Calculated properties

When Pb2BaSb2 [Cmc21] is calculated with PBEsol (remark: doubtful), the density of states within about 0.2 eV of the Fermi level is 0.242 states/eV per atom.

We ran PBE on Ni2Pt2SiGe3 [Pm] (-1.5% isotropic strain within the (001) plane) and found that its density of states within about 0.2 eV of the Fermi level is 0.376 states/eV per atom, its energy relative to the unstrained cell is 4.661 meV/atom and its mean in-plane stress, positive in tension is -3.322 GPa.

We ran r²SCAN on MoTi3N2 [Imm2] (-2% isotropic strain within the (100) plane) (remark: doubtful: the average over energy may be far from the value at the Fermi level itself, and can even change the other way) and found that its density of states within about 0.2 eV of the Fermi level is 0.615 states/eV per atom.

We ran PBEsol on Si4GeCSn2 [Cm] (+1.5% isotropic strain within the (001) plane) and found that its density of states within about 0.2 eV of the Fermi level is 0.122 states/eV per atom, its energy relative to the unstrained cell is 4.105 meV/atom and its mean in-plane stress, positive in tension is 2.155 GPa.

When β-tin-type InSb (+0.8% isotropic strain within the (001) plane) is calculated with PBEsol, the density of states within about 0.2 eV of the Fermi level is 0.414 states/eV per atom, the mean Fermi velocity is 11.92 10⁵ m/s and the mean in-plane stress, positive in tension is 1.107 GPa.

We ran PBE on TaCo2Al [P4/mmm] and found that its density of states within about 0.2 eV of the Fermi level is 0.744 states/eV per atom and its mean Fermi velocity is 3.635 10⁵ m/s.

We ran PBEsol on Cu4NiCo3 [C2] ((100) biaxial strain, ε_∥ = +1%, ε_⊥ = 0) and found that its density of states within about 0.2 eV of the Fermi level is 1.059 states/eV per atom, its spin polarisation near the Fermi level is -68.65 %, its largest spin moment on one atom is 1.600 μB, its energy relative to the unstrained cell is 2.981 meV/atom and its mean in-plane stress, positive in tension is 4.465 GPa.

When PtHfTe4 [P2/m] is calculated with PBEsol, the density of states within about 0.2 eV of the Fermi level is 0.405 states/eV per atom.

When AlVLa2O6 [P4/mmm] is calculated with PBEsol, the density of states within about 0.2 eV of the Fermi level is 0.215 states/eV per atom, the spin polarisation near the Fermi level is 71.08 % and the largest spin moment on one atom is 1.112 μB.

We ran PBEsol on NbO2 [I41/amd] (uniaxial strain ε = -1% along [110]) and found that its density of states within about 0.2 eV of the Fermi level is 0.243 states/eV per atom, its energy relative to the unstrained cell is 0.924 meV/atom and its uniaxial stress, positive in tension is -2.385 GPa.

We ran PBE on A15 GaV3 (+5.4% [001]/[110] shear strain) and found that its density of states within about 0.2 eV of the Fermi level is 1.712 states/eV per atom, its largest spin moment on one atom is 0.000 μB, its energy relative to the unstrained cell is 1.624 meV/atom and its shear stress is 0.910 GPa.

We ran r2SCAN+rVV10 on W2CoTa [F-43m] (+3% isotropic strain within the (001) plane) (remark: not the ground state) and found that its density of states within about 0.2 eV of the Fermi level is 0.377 states/eV per atom, its mean Fermi velocity is 3.592 10⁵ m/s, its spin polarisation near the Fermi level is 20.33 % and its largest spin moment on one atom is 1.677 μB.

When Ge5Sn3 [P3m1] is calculated with PBE, the density of states within about 0.2 eV of the Fermi level is 0.065 states/eV per atom.

We ran r2SCAN+rVV10 on CaCNi3 [Pm-3m] and found that its density of states within about 0.2 eV of the Fermi level is 0.470 states/eV per atom, its spin polarisation near the Fermi level is -14.10 % and its largest spin moment on one atom is 0.576 μB.

We ran PBE on CoPtNi2Si4 [Pm] (-0.8% uniaxial strain along [100]) and found that its density of states within about 0.2 eV of the Fermi level is 0.290 states/eV per atom, its energy relative to the unstrained cell is 0.382 meV/atom and its uniaxial stress, positive in tension is -1.384 GPa.

When MoWN [I41md] is calculated with PBE, the density of states within about 0.2 eV of the Fermi level is 0.624 states/eV per atom.

We ran LDA on In2PdLi [Fm-3m] and found that its density of states within about 0.2 eV of the Fermi level is 0.251 states/eV per atom and its mean Fermi velocity is 10.66 10⁵ m/s.

We ran optB88-vdW on Au2Be [I4/mmm] and found that its density of states within about 0.2 eV of the Fermi level is 0.245 states/eV per atom and its mean Fermi velocity is 11.19 10⁵ m/s.

When FeCuSe2 [P3m1] (+0.75% isotropic strain within the (0001) plane) is calculated with PBE, the density of states within about 0.2 eV of the Fermi level is 1.061 states/eV per atom, the mean Fermi velocity is 1.864 10⁵ m/s, the spin polarisation near the Fermi level is -37.76 %, the largest spin moment on one atom is 3.203 μB, the energy relative to the unstrained cell is 0.615 meV/atom and the mean in-plane stress, positive in tension is 0.565 GPa.

We ran PBE on Al2EuSi2 [P-3m1] (at the lattice parameters of CaAl2Si2) (remark: doubtful) and found that its density of states within about 0.2 eV of the Fermi level is 0.584 states/eV per atom and its spin polarisation near the Fermi level is 74.99 %.

We ran PBEsol on TlZr2C [P63/mmc] (+3% isotropic strain within the (11-20) plane) and found that its density of states within about 0.2 eV of the Fermi level is 0.297 states/eV per atom and its mean in-plane stress, positive in tension is 7.452 GPa.

In the lab, PdCo (alloy, Fm-3m) shows an ordered moment of 2 μB (for Co, neutron diffuse scattering). When PdCo [R-3m] is calculated with PBE, the density of states within about 0.2 eV of the Fermi level is 1.162 states/eV per atom, the mean Fermi velocity is 3.389 10⁵ m/s, the spin polarisation near the Fermi level is -75.73 %, the largest spin moment on one atom is 1.919 μB, the Drude plasma energy (mean over directions) is 6.440 eV and the Drude plasma energy (in the basal plane) is 6.655 eV.

When Ru2YP2 [I4/mmm] (uniaxial strain ε = +2% along [001]) is calculated with r²SCAN, the density of states within about 0.2 eV of the Fermi level is 0.344 states/eV per atom, the energy relative to the unstrained cell is 3.572 meV/atom and the uniaxial stress, positive in tension is 3.511 GPa.

When rock-salt HfC [Fm-3m] (at 20 GPa) is calculated with r²SCAN, the density of states within about 0.2 eV of the Fermi level is 0.121 states/eV per atom, the Drude plasma energy (mean over directions) is 3.683 eV and the resistivity times mean free path, ρλ (mean over directions) is 27.59 10⁻¹⁶ Ω m².

We ran PBE on MoZrS5 [Pm] (pressurized to 6 GPa) (remark: doubtful) and found that its density of states within about 0.2 eV of the Fermi level is 0.175 states/eV per atom.

We ran LDA on PtAl2 [I4/mmm] and found that its density of states within about 0.2 eV of the Fermi level is 0.242 states/eV per atom and its mean Fermi velocity is 9.697 10⁵ m/s.

When a sheet of Sr2CuO2I2 (-1% biaxial strain in its plane) is calculated with PBEsol (remark: doubtful), the density of states within about 0.2 eV of the Fermi level is 0.184 states/eV per atom.

When Ti3HfCN3 [R3m] is calculated with optB88-vdW, the density of states within about 0.2 eV of the Fermi level is 0.360 states/eV per atom.

We ran GFN1-xTB (tight binding) on a two-dimensional crystal of WNbSe4 (+0.5% in-plane biaxial strain) and found that its density of states within about 0.2 eV of the Fermi level is 0.699 states/eV per atom, its energy relative to the unstrained cell is 0.445 meV/atom and its mean in-plane stress, positive in tension is 0.403 N/m.

We ran RPBE on RuCaO3 [Pm-3m] (at the lattice parameters of CaSnO3) and found that its density of states within about 0.2 eV of the Fermi level is 0.324 states/eV per atom, its spin polarisation near the Fermi level is -37.43 % and its largest spin moment on one atom is 1.659 μB.

When AuCo2Sn [P-6m2] is calculated with r²SCAN, the density of states within about 0.2 eV of the Fermi level is 0.554 states/eV per atom, the mean Fermi velocity is 3.939 10⁵ m/s, the spin polarisation near the Fermi level is -35.43 % and the largest spin moment on one atom is 1.527 μB.

We ran WC on NbHfBa2O6 [P4/mmm] (pressurized to 8 GPa) and found that its density of states within about 0.2 eV of the Fermi level is 0.201 states/eV per atom.